Computed values

crystal & space group & system & method & remark & result & experimental value \\
\hline
SrZrC$_{4}$ (strontium zirconium carbide) & #12 & - & GGA-PBEsol & - & density of states at the Fermi level 0.273 states/eV per atom & - \\
MnCoF$_{4}$ (manganese cobalt fluoride) & #65 & - & GGA-PBE & - & density of states at the Fermi level 1.295 states/eV per atom; spin polarisation near the Fermi level 100 %; largest spin moment on one atom 4.318 μB & - \\
CoPd3Si4 & Pm & -1.2% biaxial strain in the (001) plane & GGA-PBE & - & density of states at the Fermi level 0.277 states/eV per atom & - \\
rocksalt titanium carbide & - & biaxially strained by +3% in the (111) plane, cell otherwise fixed & GGA-PBEsol & - & density of states at the Fermi level 0.163 states/eV per atom; energy relative to the unstrained cell 33.02 meV/atom; mean in-plane stress, positive in tension 16.92 GPa & - \\
SrFeO$_{2}$ (strontium iron oxide) & #123 & - & PW91 & - & density of states at the Fermi level 0.933 states/eV per atom; mean Fermi velocity 1.538 10⁵ m/s; spin polarisation near the Fermi level -99.88 %; largest spin moment on one atom 3.557 μB & ordered moment 3.6 μB (for Fe, 10 K, neutron powder diffraction) \\
fluorite-type nickel disilicide & - & - & GGA-PBE & - & density of states at the Fermi level 0.304 states/eV per atom; mean Fermi velocity 6.862 10⁵ m/s & - \\
intermetallic Ni$_{2}$AgSn & #225 & +1.6% isotropic strain within the (111) plane & GGA-PBEsol & - & density of states at the Fermi level 0.566 states/eV per atom; mean Fermi velocity 6.212 10⁵ m/s; energy relative to the unstrained cell 6.332 meV/atom; mean in-plane stress, positive in tension 4.386 GPa & - \\
intermetallic Ag$_{2}$CuSn & #11 & +4.5% isotropic strain within the (100) plane & LAK & - & density of states at the Fermi level 0.234 states/eV per atom & - \\
TbAs & Fm-3m & -2.25% biaxial strain in the (001) plane & GGA-PBEsol & - & density of states at the Fermi level 2.712 states/eV per atom; mean Fermi velocity 0.534 10⁵ m/s; spin polarisation near the Fermi level -94.93 %; largest spin moment on one atom 5.816 μB; energy relative to the unstrained cell 17.24 meV/atom; mean in-plane stress, positive in tension -5.183 GPa & unstrained TbAs (Fm-3m): ordered moment 7.7 μB (for Tb, at a low temperature, by neutron diffraction) \\
niobium & #225 & - & LDA & - & density of states at the Fermi level 1.465 states/eV per atom; mean Fermi velocity 5.374 10⁵ m/s & - \\
ordered W$_{0.25}$Mo$_{0.75}$N & #187 & - & PW91 & - & density of states at the Fermi level 0.340 states/eV per atom & - \\
B1 aluminum phosphide & - & - & LDA & - & density of states at the Fermi level 0.352 states/eV per atom; mean Fermi velocity 6.528 10⁵ m/s & - \\
Ca$_{2}$TiRuO$_{6}$ (calcium titanium ruthenium oxide) & #225 & - & GGA-PBE & - & density of states at the Fermi level 0.226 states/eV per atom; spin polarisation near the Fermi level -89.93 %; largest spin moment on one atom 1.050 μB & - \\
TiV$_{3}$O$_{6}$ (titanium vanadium oxide) & #146 & - & PBE+rVV10L & - & density of states at the Fermi level 0.621 states/eV per atom; spin polarisation near the Fermi level 33.25 %; largest spin moment on one atom 1.564 μB & - \\
Ba$_{2}$TiNbSe$_{6}$ (barium titanium niobium selenide) & #164 & in the unit cell of Ba$_{2}$TiNbS$_{6}$ & LDA & doubtful & density of states at the Fermi level 0.171 states/eV per atom & - \\
CePd2Si2 & I4/mmm & -2.4% biaxial strain in the (001) plane & PW91 & - & density of states at the Fermi level 1.280 states/eV per atom & - \\